Calculated properties

compound	space group	functional	calculated min. direct gap [eV]	expt.
cotunnite-type PbBr2	Pnma	HSE06	4.13	band gap = 4.1 eV (8 K, two-photon excitation spectroscopy)